DFT results

KCu4MgV3O13 (P21/m)
functional: r²SCAN
mass that the first step gives off as O2: 8.3 %

Zr3V2Ge3B (P63/mcm)
functional: r²SCAN
density: 6.98 g/cm³
cohesive energy: 5.70 eV/atom
states at Fermi level: 0.24 per eV per atom

CuGaBr4 (P-42c)
functional: HSEsol
theoretical band gap: 3.35 eV

LiCuGa2O4 (Pc)
functional: r2SCANh
formation energy: -1.80 eV/atom

rubidium vanadium iodide RbVI3 (P6_3/mmc)
functional: r2SCAN+U
formation energy: -1.15 eV/atom

lithium iridium oxide Li3IrO4 (P2/c)
functional: GGA-PBE
theoretical band gap: 0.00 eV

lutetium magnesium selenide Lu2MgSe4 (P4_122)
functional: r2SCAN+rVV10
net magnetic moment: 0.00 μB/atom

cubic GdAlO3
functional: r²SCAN
volume: 10.2 Å³/atom
experimental value: GdAlO3 (Pnma): volume = 10.38 Å³/atom (295 K, diffraction)

B2CN2 (R3m)
functional: r2SCAN+rVV10
volume: 5.8 Å³/atom

Cs3CoO3F (P2_1/m)
functional: r2SCAN+rVV10
formation energy: -1.84 eV/atom

intermetallic ZrCo2Be (R-3m)
functional: GGA-PBE
largest atomic moment: 0.44 μB
magnetisation: 0.00 T
size of the spin polarisation at Fermi level: 0.0 %
lead of parallel spins over the best other order: 0.0 meV per magnetic atom

MnBeAs (Pnma)
functional: r2SCAN+rVV10
formation energy: -0.10 eV/atom